| Crystal | Symmetry | System | Method | Remark | ω_max(Γ) [cm^-1] | experimental value |
|---|---|---|---|---|---|---|
| Na2Rh | Fm-3m, #225 | under 3 GPa | r2SCAN | doubtful; without LO-TO splitting | 195 | - |
| barium fluorozirconate | Cmme, #67 | under biaxial strain of +3% in the (001) plane, other dimensions fixed | r2SCAN | without LO-TO splitting | 532 | - |
| ordered ZnS0.8Te0.2 | R3m, #160 | under 3 GPa | SevenNet-0+D3(BJ) (machine-learned potential) | without LO-TO splitting | 315 | - |
| ScAsSe | I4/mmm, #139 | - | SOGGA11 | without LO-TO splitting | 234 | - |
| Zr2RuGe | P21/m | - | PBEsol | without LO-TO splitting | 238 | - |
| cotunnite (PbCl2) | Pnma | at 4 GPa | PET-OMAD-S (machine-learned potential) | without LO-TO splitting | 236 | - |
| CaBi2S4 | Cmcm, #63 | - | PET-OMat-S (machine-learned potential) | without LO-TO splitting | 279 | - |
| HgGeCl6 | R-3, #148 | - | optB88-vdW | without LO-TO splitting | 283 | - |
| Pd3Ge2 | P-3m1 | - | PBEsol | without LO-TO splitting | 207 | - |
| Ir4NiSi2 | R-3m, #166 | +3% (0001) biaxial strain | PBEsol | without LO-TO splitting | 390 | - |
| tungsten(IV) telluride | R3m, #160 | - | LDA | without LO-TO splitting | 239 | - |
| Ba2AuP | Fm-3m, #225 | -1.5% (111) biaxial strain | PBEsol | without LO-TO splitting | 159 | - |
| ordered Rb0.5K0.5AuSe | P-3m1, #164 | - | r2SCAN | without LO-TO splitting | 132 | - |
| TaNiGe | P-6m2 | - | PBEsol | without LO-TO splitting | 303 | - |
| SrCd3S4 | P4/mmm, #123 | - | r2SCAN+D3(BJ) | without LO-TO splitting | 302 | - |
| CsNa2Sb | R3m | - | MACE-MPA-0 (machine-learned potential) | without LO-TO splitting | 176 | - |
| Co2NiAl | P4/mmm | -3% uniaxial strain along [110] | r2SCAN | without LO-TO splitting | 393 | - |
| Mg2Hg4Se5S | Cm, #8 | - | SevenNet-l3i5 (machine-learned potential) | without LO-TO splitting | 311 | - |
| Cs3H2F | Immm | +0.75% biaxial strain in the (001) plane | r2SCAN | without LO-TO splitting | 610 | - |
| Ta3V2CN4 | P3m1, #156 | - | SevenNet-l3i5 (machine-learned potential) | without LO-TO splitting | 785 | - |
| rock-salt gallium mononitride | Fm-3m, #225 | - | PET-OMat-S+D3(BJ) (machine-learned potential) | without LO-TO splitting | 238 | GaN (F-43m): highest zone-centre phonon = 552 cm⁻¹ |
| Nb4Cu3 | P6/mmm, #191 | - | MACE-MPA-0 (machine-learned potential) | without LO-TO splitting | 256 | - |
| Zr2Cr3Ir | R-3m, #166 | fixed Zr2V3Ir cell | r2SCAN | without LO-TO splitting | 279 | - |
| Y4AsBiSb2 | Cmmm, #65 | -1.2% (001) biaxial strain | MACE-MPA-0 (machine-learned potential) | without LO-TO splitting | 187 | - |
| ScGaAlN3 | Imm2, #44 | under 7.5 GPa | PBEsol | without LO-TO splitting | 658 | - |
| CaAl2O4 | P21/m | -1.6% biaxial strain in the (001) plane | HSE06 | without LO-TO splitting | 800 | - |
| R-diniobium pentoxide | - | under uniaxial strain of -1% in the [010] direction | PBEsol | without LO-TO splitting | 816 | unstrained Nb2O5 (N, C2/m): highest zone-centre phonon = 995 cm⁻¹ (298 K) |
| 2H-YCuO2 | - | +1.6% (10-10) biaxial strain | PBEsol | without LO-TO splitting | 701 | - |
| VGeSb | I4mm, #107 | fixed VGeAs cell | HSE06 | without LO-TO splitting | 319 | - |
| c-boron nitride | - | - | CHGNet 0.3.0+D3(BJ) (machine-learned potential) | without LO-TO splitting | 783 | highest zone-centre phonon = 1056 cm⁻¹ (zinc blende (cubic), Raman scattering) |
| Cd6S3Se2Te | P31m, #157 | - | r2SCAN | without LO-TO splitting | 261 | - |
| Ga4AlSb5 | Imm2 | - | r2SCAN | without LO-TO splitting | 319 | - |